Computed values

- ZrGeO₄ (zirconium germanate) in Cmmm, -1.5% equibiaxial strain in (001): WC volume 11 Å³ per atom; vs measured: unstrained ZrGeO4 (I41/a): volume 10.41 Å³/atom (diffraction)
- TiRu5 in P-62m: MS0 density of states within about 0.2 eV of the Fermi level 1.187 states/eV per atom